Simulation summary

Task: estimate the PBEsol result for the (010) oP10-chromium tetraboride surface (10.9 Å thick film).
Answer: work function 5.95 eV

Task: estimate the PBEsol result for tetragonal HfZr3Si4S4 (No. 107).
Answer: volume 16.5 Å³/atom

Q: What does PBE give for the (11-20) rhombohedral CuAl7 surface (No. 166) (5.7 Å thick film)?
A: The density of states within about 0.2 eV of the Fermi level is 0.456 states/eV per atom.

Q: What does LDA give for the (10-10) trigonal PtCuSn2 surface (No. 164) (7.1 Å thick film)?
A: The mean distance to the nearest neighbour is 2.592 Å, the distance between the film's outermost nuclei is 5.550 Å and the shortest distance between two atoms is 2.578 Å.

Task: estimate the r²SCAN result for tetragonal ruthenium oxide (No. 136).
Answer: density of states within about 0.4 eV of the Fermi level 0.562 states/eV per atom

Task: estimate the r²SCAN result for a gallium dopant on a zinc site (site 2 of 4) in trigonal Mg2Zn4S3Se3 (No. 156) (on 1 of 12 sublattice sites).
Answer: lattice constant a 3.985 Å, lattice constant c 19.57 Å, mean distance from the doped site to its 4 nearest neighbours 2.536 Å and change in volume per atom 1.166 %

Task: estimate the PET-OMAD-S (machine-learned potential) result for tetragonal Sc2GaN3 (No. 139).
Answer: formation energy -1.41 eV/atom

Task: estimate the LDA result for the (010) orthorhombic NbMnP surface (No. 62) (3.6 Å thick film).
Answer: density of states within about 0.2 eV of the Fermi level 0.976 states/eV per atom, spin polarisation near the Fermi level 12.32 % and largest spin moment on one atom 1.294 μB

Task: estimate the r²SCAN+rVV10 result for a sheet of InGaS2 (P-3m1) (1 layer).
Answer: cleavage energy 0.25 J/m2

Task: estimate the PBEsol result for an oxygen dopant on an arsenic site in a sheet of boron arsenide (on 1 of 16 sublattice sites).
Answer: lattice constant a 3.309 Å, height between the outermost atoms 0.000 Å, mean distance from the doped site to its 3 nearest neighbours 1.569 Å and change in area per atom -3.149 %

Q: What does LDA (VWN) give for the (001) cubic manganese monosulfide surface (No. 225) (9.9 Å thick film) (remark: not the ground state)?
A: The net magnetic moment is 2.05 μB/atom.

Task: estimate the r²SCAN result for the (100) surface of Ni3Sn (Pmmn) (6.4 Å film) (remark: doubtful: it includes the strain energy of another functional's geometry).
Answer: surface energy 1.63 J/m2

Q: What does LDA give for a (001) film of MoSi2 (about 8 Å thick, with Ge for the outermost Si)?
A: The density of states within about 0.2 eV of the Fermi level is 0.582 states/eV per atom.

Q: What does PBE give for the (11-20) surface of CdHgTe2 (P3m1) (4.7 Å film)?
A: The ionization energy is 5.40 eV.

Task: estimate the r²SCAN+D3(BJ) result for a sheet of Bi2Sb2SeTe5 (C2/m) (3 layers).
Answer: electron affinity 4.52 eV

Q: What does rev-vdW-DF2 give for trigonal Pb3CSe (No. 156)?
A: The lattice constant a is 3.817 Å, the lattice constant c is 10.07 Å, the density is 9.318 g/cm³, the mean distance to the nearest neighbour is 2.676 Å and the mean spacing of the layers is 10.07 Å.

Q: What does rev-vdW-DF2 give for a 2D sheet of rhombohedral germanium monoselenide (No. 160) (2 layers thick)?
A: The hole mass (harmonic mean over directions) is 1.402 m_e.

Task: estimate the PBE result for the (010) monoclinic Ge2STe surface (No. 8) (12.1 Å thick film).
Answer: calculated smallest direct gap 0.982 eV

Task: estimate the PBEsol result for monoclinic Ga7AlSbP2As5 (No. 6).
Answer: mean distance from P to its 4 nearest neighbours 2.401 Å and mean distance from Sb to its 4 nearest neighbours 2.563 Å

Task: estimate the r²SCAN result for RuNbO4 (Cmmm).
Answer: density of states within about 0.4 eV of the Fermi level 0.484 states/eV per atom, spin polarisation near the Fermi level -61.98 % and largest spin moment on one atom 0.847 μB

Q: What does AM05 give for a bromine dopant on a sulfur site (site 3 of 3) in trigonal V2S3Se (No. 156) (on 1 of 12 sublattice sites)?
A: The density of states within about 0.4 eV of the Fermi level is 0.612 states/eV per atom, the spin polarisation near the Fermi level is -5.30 %, the net spin moment of the cell is 2.979 μB and the largest spin moment on one atom is 0.551 μB.

Q: What does PBE give for orthorhombic CoNiGe2 (No. 26)?
A: The lattice constant a is 3.423 Å, the lattice constant b is 5.944 Å, the lattice constant c is 5.307 Å, the density is 8.087 g/cm³, the mean distance to the nearest neighbour is 2.344 Å and the shortest distance between two atoms is 2.339 Å.

Q: What does LDA give for a 2D sheet of tantalum diselenide?
A: The work function is 5.64 eV.

Task: estimate the PBE result for a neutral H interstitial in NaFeF3 (Cmcm) (30-atom cell, from the pure elements).
Answer: formation energy 1.54 eV

Q: What does PBEsol give for a zinc dopant on a rhodium site (site 1 of 3) in trigonal Ru2Rh3Co3 (No. 156) (with 8.33% zinc) (remark: doubtful)?
A: The density of states within about 0.4 eV of the Fermi level is 1.230 states/eV per atom, the spin polarisation near the Fermi level is -18.31 % and the net spin moment of the cell is 22.47 μB.

Task: estimate the PBEsol result for the (001) monoclinic CoPd surface (No. 12) (4.4 Å thick film).
Answer: mean distance to the nearest neighbour 2.470 Å, distance between the film's outermost nuclei 2.850 Å and shortest distance between two atoms 2.414 Å

Task: estimate the PBEsol result for the (100) beta-gallia surface (No. 12) (6.1 Å thick film).
Answer: electron affinity 5.19 eV
When it is measured, the electron affinity is 4 eV (single crystal, (100) face, photoemission spectroscopy).

Q: What does PBEsol give for the (001) surface of NaO3Cl (P21/m) (18.7 Å film)?
A: The ionization energy is 6.76 eV.

Task: estimate the r²SCAN result for a neutral magnesium-on-tellurium antisite defect in rhombohedral MgHgSeTe (No. 160) (supercell size: 28 atoms).
Answer: calculated widest gap near the Fermi level 0.952 eV and calculated gap between filled and empty levels 0.000 eV

Q: What does PBEsol give for the (100) orthorhombic Pb2SnSeTe2 surface (No. 44) (4.4 Å thick film)?
A: The surface energy is 0.25 J/m2.

Task: estimate the PBEsol result for orthorhombic Pb2TeSe (No. 26).
Answer: volume 31.3 Å³/atom

Task: estimate the PBE result for the (100) orthorhombic TiTaSi2 surface (No. 71) (5.4 Å thick film).
Answer: work function 4.15 eV